First-principles data

Within r2SCAN+rVV10, Li6Ba2Au in P4mm is found to have a density of 3.26 g/cm³, a cohesive energy of 2.13 eV/atom and a states at Fermi level of 0.64 per eV per atom.
PoO2 in Fm-3m was studied in HSE06, where its computed least direct gap equals 4.31 eV and its density equals 10.03 g/cm³. When PoO2 (Fm-3m) is measured, the density is 8.96 g/cm³.
CeO₄Ti in P4/nbm was studied in r2SCAN+rVV10, where its volume equals 12.0 Å³/atom.
Within r2SCAN, Mg2V2O7 in C2/m is found to have a volume of 12.0 Å³/atom. When Mg2V2O7 (P-1) is measured, the volume is 12.13 Å³/atom (diffraction).
AlReSi in Fmm2 was studied in r2SCAN, where its hole mass in the heaviest direction equals 18.9 mₑ, its density-of-states mass of the holes equals 0.79 mₑ, its holes' distance to the next band at their edge equals 0.95 eV, its holes' least distance to the next band, among the states near their edge equals 0.85 eV, its contrast between the electrons' and the holes' directions equals 29.5 and its mean mass of the heavier carrier equals 0.50 mₑ.
Within r2SCAN+rVV10, Cs₂Pd₃Te₄ in Fmmm is found to have a volume of 32.8 Å³/atom.
LaTh in Fd3̄m was studied in r2SCAN+rVV10, where its net moment equals 0.00 μB/atom.
PTaV in Pnma (wavelength: 450, thickness: 10) was studied in PBEsol, for the best-conducting or the mean polarisation, where its energy of the lowest plasmon for the best-conducting or the mean polarisation equals 22.15 eV.
Hg₂InLi₂ in I4mm was studied in PBE, where its volume equals 20.4 Å³/atom.
Within r2SCAN+rVV10, LiBa2Cd2As3 in P63/mmc is found to have a volume of 27.1 Å³/atom.
Within the Bethe-Salpeter equation (on r2SCAN's bands), Cl₆Cu₂Zr in P1̄ is found to have a binding energy of the lowest singlet exciton by the Bethe-Salpeter equation of 0.474 eV and a height of the lowest singlet exciton above the lowest triplet of 37.4 meV.
Within PBEsol, NaO₆Te₂ in C2/m is found to have an electronic permittivity of 7.72, a lowest optical vibration at Γ of 48 cm⁻¹, a highest vibration at Γ, with the longitudinal shift of 706 cm⁻¹ and a frequency of Na in step with its own copies of 128 cm⁻¹.
B2O3 in C2 was studied in r2SCAN+rVV10 (remark: without LO-TO splitting), where its top optical phonon equals 1580 cm-1.
Within r2SCAN, Al₄BY in P6/mmm is found to have a volume of 16.3 Å³/atom.
CuI₄SrTl in Pnma was studied in r2SCAN+rVV10, where its density equals 5.52 g/cm³ and its cohesive energy equals 3.04 eV/atom.
Within r2SCAN, NNiZr₂ in Cmcm is found to have a density of 7.32 g/cm³, an energy above competing phases of 86 meV/atom, a cohesive energy of 6.32 eV/atom and a states at Fermi level of 0.67 per eV per atom.
Within r2SCAN, BaH₄O₆ in C2/c (remark: without LO-TO splitting) is found to have a top optical phonon of 2971 cm-1.
Within r2SCAN+rVV10, PbYBiSe4 in P2/m (remark: without LO-TO splitting) is found to have a top optical phonon of 194 cm-1.
Within r2SCAN, Be₄B (tetraberyllium boride) in P4/nmm is found to have an energy of formation of -0.02 eV/atom. Experimentally, Be4B (P4/nmm) has a formation enthalpy of -18.8 kcal/mol, or -0.163 eV/atom (298 K).
Within r2SCAN, BCl₃H₄Li₄ in P6₃cm is found to have an electronic permittivity of 2.42, a lowest optical vibration at Γ of 23 cm⁻¹ and a highest vibration at Γ, with the longitudinal shift of 2493 cm⁻¹.
Within r2SCAN, BeC₇N₂ in I4̄m2 is found to have an electronic permittivity of 5.30, a lowest optical vibration at Γ of 362 cm⁻¹, a highest vibration at Γ, with the longitudinal shift of 1330 cm⁻¹ and a polar coupling factor 1/ε∞ − 1/ε0 of 0.0249.
Nb2MoAl in P42/mmc was studied in anisotropic Eliashberg theory in PBEsol, where its superconducting temperature by anisotropic Eliashberg theory equals 20.0 K.
Within an optimally tuned hybrid with spin-orbit coupling, InOI (indium oxyiodide) in Pmmn is found to have a computed band gap of 2.86 eV.
InPbSnTe₃ in P3m1 was studied in r2SCAN+rVV10, where its computed band gap equals 0.00 eV.